| formula | space group | system | functional | remark | result | measured |
|---|---|---|---|---|---|---|
| MoSTe | P3m1 | ε_biax = -1% in the (0001) plane | PBE+D3(BJ) | - | perpendicular strain ε_⊥ along the (0001) normal 0.439 % | - |
| magnesium copper vanadium oxide (MgCu2VO4) | P-6m2 | -1.5% (0001) biaxial strain, out-of-plane dimension fixed | PBE | - | nearest-neighbor distance averaged over all atoms 1.921 Å; minimum first-shell distance around V 1.871 Å; maximum distance from V to its first-shell neighbors 1.881 Å | - |
| indium gallium oxide (In3GaO6) | R3 | ε_biax = +1% in the (0001) plane | PBEsol | - | strain energy 2.359 meV/atom; half-trace of the in-plane stress tensor (compression negative) 3.368 GPa | - |
| intermetallic Fe4Co3Ni | P4/mmm | - | PET-OMat-S (machine-learned potential) | - | E_form -0.02 eV per atom | - |
| InGa3Se3S | P3m1 | +1.5% uniaxial strain along [1-100] | PBE+D3(BJ) | without LO-TO splitting | highest phonon wavenumber at q = 0 (without LO–TO splitting) 299 cm^-1 | - |
| GaSeTeTl | Fmmm | +0.8% [100] uniaxial strain | PET-OMAD-S (machine-learned potential) | - | volume 27.7 Å3/atom | - |
| cesium mercury cadmium telluride (Cs4HgCdTe2) | R-3m | - | PET-OMAD-S (machine-learned potential) | without LO-TO splitting | highest phonon wavenumber at q = 0 (without LO–TO splitting) 76 cm^-1 | - |
| alpha-quartz germanium dioxide | - | ε_biax = +2.4% in the (0001) plane | LDA | - | volume 13.4 Å3/atom | unstrained GeO2 (P3121): volume 13.54 Å³/atom (298 K, diffraction) |
| cubic perovskite yttrium orthoaluminate | Pm-3m | - | PBEsol | - | lowest optical-branch frequency at the BZ center (negative for an imaginary mode) -86.11 cm^-1 | - |
| β-silicon nitride | - | - | PBEsol+D3 | doubtful: it includes the strain energy of another functional's geometry | E_form -1.23 eV per atom | formation enthalpy -828 kJ/mol, or -1.226 eV/atom (powder, 298.15 K, fluorine combustion calorimetry) |
| Cs2O6SSeZn | R-3m | R-3m chemical order, 100% hetero-pairs | PBE+D3(BJ) | doubtful | hole effective mass (harmonic mean over directions) 6.579 m₀ | - |
| Hf2ZrMoN4 | Pmm2 | - | PBE | - | density of states N(E) averaged over approximately E_F ± 0.2 eV 0.353 states/eV per atom | - |
| rock-salt indium nitride | Fm-3m | - | r2SCAN | - | arithmetic mean of the Voigt and Reuss shear moduli 109.6 GPa; Hill-averaged Young's modulus 275.3 GPa; second-order elastic constant C11 296.4 GPa; second-order elastic constant C12 133.5 GPa; second-order elastic constant C44 133.8 GPa | - |
| LiAg3Cl4 | C2/m | - | HSE06@PBE | - | theoretical band gap 2.95 eV | - |
| InGaSe2 | R3m | - | HSE06@PBE | doubtful: the step to a band edge, which was taken from another method's bands, may not hold here | theoretical band gap 0.75 eV | - |
| intermetallic Ag2CuIn3Sn2 | Pm | - | PET-OMAD-S (machine-learned potential) | without LO-TO splitting | highest phonon wavenumber at q = 0 (without LO–TO splitting) 176 cm^-1 | - |
| magnesium beryllium oxide (MgBeO2) | P3m1 | - | PBEsol | - | unit cell dimension a 3.006 Å; unit-cell parameter c 4.817 Å; D_calc 2.877 g/cc; nearest-neighbor distance averaged over all atoms 1.718 Å; minimum first-shell distance around Be 1.588 Å; maximum distance from Be to its first-shell neighbors 1.588 Å | - |
| Bi2Cd3Cl8S2 | C2/m | - | LDA | - | bulk modulus K 48 GPa | - |
| GeNi4Si3 | P21 | pressure: 6 GPa | PBEsol | - | density of states N(E) averaged over approximately E_F ± 0.4 eV 0.268 states/eV per atom | - |
| Rb2SbBr6 | Fm-3m | -2% biaxial strain in the (001) plane | MACE-MPA-0 (machine-learned potential) | - | volume 36.7 Å3/atom | unstrained Rb2SbBr6 (I41/amd): volume 34.54 Å³/atom (diffraction) |
| indium gallium antimonide (InGaSb2) | P3m1 | - | PET-OMat-S (machine-learned potential) | - | E_form -0.10 eV per atom | - |
| alpha-lead fluoride | Pnma | ε_biax = +1% in the (010) plane | PBEsol | - | unit cell dimension a 6.472 Å; b lattice parameter 3.833 Å; unit-cell parameter c 7.740 Å; D_calc 8.482 g/cc; nearest-neighbor distance averaged over all atoms 2.423 Å; minimum first-shell distance around Pb 2.410 Å | PbF2 (Pnma): a = 6.44, b = 3.899, c = 7.651 Å (diffraction, on the paper's own axes); unstrained PbF2 (α, PbCl2 type, Pnma): density 8.37 g/cm³ (X-ray) |
| Cd2SeTe | R-3m | - | SevenNet-l3i5 (machine-learned potential) | - | E_form -0.37 eV per atom | - |
| rock-salt BaO | Fm-3m | - | HSE06 | - | theoretical band gap 3.41 eV | band gap 3.8 eV |
| GeMg4O8Sn | P2/m | - | PBEsol | without LO-TO splitting | highest phonon wavenumber at q = 0 (without LO–TO splitting) 694 cm^-1 | - |
| tin magnesium oxide (SnMgO2) | - | nanosheet, under an in-plane biaxial strain of -2% | r2SCAN | - | nearest-neighbor distance averaged over all atoms 2.008 Å; vertical distance between the top and bottom atoms 6.953 Å; minimum first-shell distance around O 1.943 Å | - |
| InSb | C2/m | - | PBE | - | density of states N(E) averaged over approximately E_F ± 0.2 eV 0.557 states/eV per atom; Drude plasma energy ħω_p averaged over directions 8.253 eV; bulk resistivity × MFP, directional mean 8.737 10⁻¹⁶ Ω m² | - |
| PbHg2S2Se | P3m1 | on the lattice of PbCd2S2Se | PBE | - | nearest-neighbor distance averaged over all atoms 2.655 Å; average nearest-neighbor distance at the 4-coordinate Hg site 2.646 Å | - |
| O8Si3Ti | Cmmm | - | HSE06 | - | theoretical band gap 3.57 eV | - |
| FeB-type titanium monosilicide | - | ε_biax = +3% in the (001) plane | PBEsol | - | density of states N(E) averaged over approximately E_F ± 0.2 eV 0.311 states/eV per atom; strain energy 25.32 meV/atom; half-trace of the in-plane stress tensor (compression negative) 8.778 GPa | - |
| silica | I-4 | - | PBE | - | unit cell dimension a 8.823 Å; unit-cell parameter c 5.069 Å; D_calc 2.023 g/cc | SiO2 (phase not stated): density 2.65 g/cm³ (crystalline) |
| magnesium mercury zinc telluride (MgHgZn2Te4) | P-4m2 | -0.75% [100] uniaxial strain | PBE | - | hole effective mass (harmonic mean over directions) 0.168 m₀; strain energy 0.265 meV/atom; σ_uniaxial (tensile > 0) -0.352 GPa | - |